Calculated properties

cubic Ca₂PtPd (space group Fm3̄m) by DFT-HSE06 -> electronic DOS in a window of about ±0.2 eV centered on the Fermi energy 0.232 states/eV per atom
rhombohedral Hf₅C (space group R3̄m) by r2SCAN+D3(BJ) -> electronic DOS in a window of about ±0.2 eV centered on the Fermi energy 0.880 states/eV per atom
orthorhombic LiGaSn (space group Fmmm) by DFT-PBEsol -> electronic DOS in a window of about ±0.2 eV centered on the Fermi energy 0.320 states/eV per atom, isotropically averaged Drude plasma energy 4.934 eV, direction-averaged ρλ 16.86 10⁻¹⁶ Ω m²
tetragonal NiAu₃ (space group P4/mmm) by DFT (LDA) -> electronic DOS in a window of about ±0.2 eV centered on the Fermi energy 0.607 states/eV per atom, average electron speed at the Fermi level 4.410 10⁵ m/s, isotropically averaged Drude plasma energy 5.878 eV, Drude ħω_p (ab-plane component) 5.807 eV, unscreened plasma frequency along c 6.019 eV, direction-averaged ρλ 10.04 10⁻¹⁶ Ω m²
hexagonal Ti₄Al₃ (space group P6/mmm), +3% [11̄00]/[0001] shear strain by DFT-HSE06 -> electronic DOS in a window of about ±0.2 eV centered on the Fermi energy 0.392 states/eV per atom, strain energy 4.680 meV per atom, shear component of the stress tensor 3.088 GPa
YPdZnGe2 (space group I-4m2), on the lattice of YPdZnSi2 by DFT (LDA) -> electronic DOS in a window of about ±0.2 eV centered on the Fermi energy 0.189 states/eV per atom
tetragonal La₂Ru₂GeSi (space group P4mm), under an applied pressure of 6 GPa by DFT-r2SCAN -> electronic DOS in a window of about ±0.2 eV centered on the Fermi energy 0.728 states/eV per atom
monoclinic Ta₄NbW (space group C2/m), ε_biax = -1.6% in the (010) plane by DFT-r2SCAN -> electronic DOS in a window of about ±0.2 eV centered on the Fermi energy 1.091 states/eV per atom, strain energy 9.115 meV per atom, half-trace of the in-plane stress tensor (compression negative) -5.064 GPa
tetragonal Ti₄PdAg₃ (space group P4/mmm), constrained to the Sc₄PdAg₃ lattice by AM05 -> electronic DOS in a window of about ±0.2 eV centered on the Fermi energy 1.462 states/eV per atom, spin polarization near the Fermi level 21.94 %, maximum atom-resolved spin moment 1.030 μB
cubic MgHg₃O₄ (space group P4̄3m) by DFT-PBEsol -> electronic DOS in a window of about ±0.2 eV centered on the Fermi energy 0.246 states/eV per atom
trigonal CaMn₂P₂ (space group P3̄m1), ε_[0001] = -1.5%, uniaxial by DFT-r2SCAN -> electronic DOS in a window of about ±0.2 eV centered on the Fermi energy 0.607 states/eV per atom, spin polarization near the Fermi level -19.33 %, maximum atom-resolved spin moment 2.944 μB, strain energy 1.577 meV per atom, uniaxial stress σ (positive in tension) -1.805 GPa; vs experiment: unstrained CaMn2P2 (P-3m1): ordered moment 4.2 μB (single crystal, for Mn, 6 K, single-crystal neutron diffraction)
Ta2CoAl3 (space group R-3m), +1% uniaxial strain along [11-20] by DFT-HSE06 -> electronic DOS in a window of about ±0.2 eV centered on the Fermi energy 0.545 states/eV per atom, strain energy 0.985 meV per atom, uniaxial stress σ (positive in tension) 2.299 GPa
monoclinic CoV₂S₆ (space group C2/m) by r2SCAN+D3(BJ) -> electronic DOS in a window of about ±0.2 eV centered on the Fermi energy 0.402 states/eV per atom, spin polarization near the Fermi level 80.14 %, maximum atom-resolved spin moment 0.677 μB
orthorhombic CaLaIrCu (space group Amm2) by DFT-r2SCAN -> electronic DOS in a window of about ±0.2 eV centered on the Fermi energy 0.533 states/eV per atom, average electron speed at the Fermi level 4.189 10⁵ m/s
orthorhombic V₅Ru (space group Cmmm), ε_biax = -0.75% in the (100) plane by DFT-PBEsol -> electronic DOS in a window of about ±0.2 eV centered on the Fermi energy 0.924 states/eV per atom, strain energy 1.274 meV per atom, half-trace of the in-plane stress tensor (compression negative) -2.270 GPa
HfIn3N4 (space group Pm-3m), +1.6% biaxial strain in the (110) plane by TPSS -> electronic DOS in a window of about ±0.2 eV centered on the Fermi energy 0.270 states/eV per atom, strain energy 4.633 meV per atom, half-trace of the in-plane stress tensor (compression negative) 4.013 GPa